{"formula": "Ir2B", "sg": "Pnnm, No. 58", "xc": "HSE06", "remark": "without LO-TO splitting", "highest optical phonon frequency at Γ [cm-1]": 639}
{"formula": "Sc2InYN4", "sg": "Cm, No. 8", "xc": "PET-OMat-S (machine-learned potential)", "remark": "without LO-TO splitting", "highest optical phonon frequency at Γ [cm-1]": 579}
{"formula": "V2CoSi2", "sg": "Immm, No. 71", "xc": "HSE06", "remark": "without LO-TO splitting", "highest optical phonon frequency at Γ [cm-1]": 564}
{"formula": "CaCu2SiSe4", "sg": "I-42m", "case": "on the lattice of CaCu2SiS4", "xc": "SevenNet-0 (machine-learned potential)", "remark": "without LO-TO splitting", "highest optical phonon frequency at Γ [cm-1]": 456}
{"formula": "zinc-blende CuO", "case": "+2.4% uniaxial strain parallel to [110]", "xc": "PBEsol", "remark": "without LO-TO splitting", "highest optical phonon frequency at Γ [cm-1]": 327, "expt.": "unstrained CuO (monoclinic tenorite, C2/c): highest zone-centre phonon 633.5 cm⁻¹ (powder, in situ Raman)"}
{"formula": "CsZnSb", "sg": "P6_3/mmc, No. 194", "xc": "PBEsol", "remark": "without LO-TO splitting", "highest optical phonon frequency at Γ [cm-1]": 200}
{"formula": "SbF3", "sg": "Ama2, No. 40", "case": "P = 1.5 GPa", "xc": "HSE06+D3", "remark": "without LO-TO splitting", "highest optical phonon frequency at Γ [cm-1]": 585}
{"formula": "Mo2SiGe3", "sg": "Amm2", "xc": "HSE06", "remark": "without LO-TO splitting", "highest optical phonon frequency at Γ [cm-1]": 355}
{"formula": "KLuO2", "sg": "P6_3/mmc, No. 194", "xc": "PBEsol", "remark": "without LO-TO splitting", "highest optical phonon frequency at Γ [cm-1]": 499}
{"formula": "BaLaPd2P2", "sg": "P-3m1, No. 164", "xc": "PBEsol", "remark": "without LO-TO splitting", "highest optical phonon frequency at Γ [cm-1]": 291}
{"formula": "Pb3PtS7Te", "sg": "R3m, No. 160", "xc": "MACE-MPA-0 (machine-learned potential)", "remark": "without LO-TO splitting", "highest optical phonon frequency at Γ [cm-1]": 297}
{"formula": "InAl2PAs2", "sg": "Immm, No. 71", "xc": "PET-OMat-S (machine-learned potential)", "remark": "without LO-TO splitting", "highest optical phonon frequency at Γ [cm-1]": 262}
{"formula": "ordered NiAl0.5Ga0.5", "sg": "P4/mmm, No. 123", "case": "cell parameters taken from Pd2AlGa", "xc": "r2SCAN", "remark": "without LO-TO splitting", "highest optical phonon frequency at Γ [cm-1]": 204}
{"formula": "Rh2PdAl", "sg": "P4/mmm, No. 123", "case": "cell parameters taken from Rh2CuAl", "xc": "MACE-MPA-0 (machine-learned potential)", "remark": "without LO-TO splitting", "highest optical phonon frequency at Γ [cm-1]": 313}
{"formula": "RbKScF5", "sg": "Pmmm, No. 47", "xc": "r2SCAN", "remark": "without LO-TO splitting", "highest optical phonon frequency at Γ [cm-1]": 541}
{"formula": "Ba2IrZnN", "sg": "P4/mmm, No. 123", "xc": "MACE-MPA-0 (machine-learned potential)", "remark": "without LO-TO splitting", "highest optical phonon frequency at Γ [cm-1]": 451}
{"formula": "CdO", "sg": "Pm-3n", "xc": "PET-OMAD-S (machine-learned potential)", "remark": "without LO-TO splitting", "highest optical phonon frequency at Γ [cm-1]": 539, "expt.": "CdO (rocksalt, Fm-3m): highest zone-centre phonon 262 cm⁻¹ (infrared measurements)"}
{"formula": "Rb3VO4", "sg": "P-43m, No. 215", "xc": "vdW-DF", "remark": "without LO-TO splitting", "highest optical phonon frequency at Γ [cm-1]": 771}
{"formula": "Ga2AlNSb2", "sg": "Imm2, No. 44", "xc": "HSE06", "remark": "without LO-TO splitting", "highest optical phonon frequency at Γ [cm-1]": 558}
{"formula": "BaZnGa3", "sg": "I-4m2, No. 119", "xc": "PBEsol", "remark": "without LO-TO splitting", "highest optical phonon frequency at Γ [cm-1]": 190}
{"formula": "BeLiVO4", "sg": "I-4, No. 82", "case": "ε_biax = +1.5% in the (100) plane", "xc": "PBEsol", "remark": "without LO-TO splitting", "highest optical phonon frequency at Γ [cm-1]": 872}
{"formula": "Cu6SnWSe4S4", "sg": "Imm2, No. 44", "case": "ε_biax = +0.8% in the (010) plane", "xc": "PET-OMat-S (machine-learned potential)", "remark": "without LO-TO splitting", "highest optical phonon frequency at Γ [cm-1]": 406}
{"formula": "TiCuSiP", "sg": "P4/nmm", "xc": "PET-OMAD-S (machine-learned potential)", "remark": "without LO-TO splitting", "highest optical phonon frequency at Γ [cm-1]": 399}
{"formula": "MgYLu2O", "sg": "P4/mmm, No. 123", "xc": "MACE-MPA-0 (machine-learned potential)", "remark": "without LO-TO splitting", "highest optical phonon frequency at Γ [cm-1]": 334}